Formula  Space group  Theory  Remark  V/N [Å^3/atom]  expt.
CaF2  Fm-3m  vdW-DF-cx  -  13.4  volume 13.50 Å³/atom (100 K, diffraction)
Ba3Gd2P4S16  Pbcn  vdW-DF2  -  27.3  volume 24.87 Å³/atom (293 K, diffraction)
o-SiP  -  revTPSS  -  22.0  volume 20.64 Å³/atom (293 K, diffraction)
Ba3GeS5  Pnma  rev-vdW-DF2  -  27.3  volume 27.49 Å³/atom (296 K, diffraction)
As1 Sb1  R3m  MS2  -  25.1  As1 Sb1 (R-3m): volume 25.35 Å³/atom (diffraction)
beta-NiS  -  r2SCAN meta-GGA  -  13.9  volume 14.02 Å³/atom (diffraction)
Rh1 Si1  P2₁/c  GGA-PBE  -  13.4  volume 13.04 Å³/atom (diffraction)
zircon-type TbVO₄  -  vdW-DF2  -  14.3  volume 13.44 Å³/atom (diffraction)
CuAl2-type FeGe₂  -  revPBE  -  14.7  -
Lu2 O3  Ia3̄  LAK  -  14.4  volume 14.04 Å³/atom (diffraction)
LiGdF4  I41/a  PBE+D3  -  12.5  -
FeSO4  Pnma  HSE06+D3  D3 may have made this false  11.7  volume 11.81 Å³/atom (293 K, diffraction)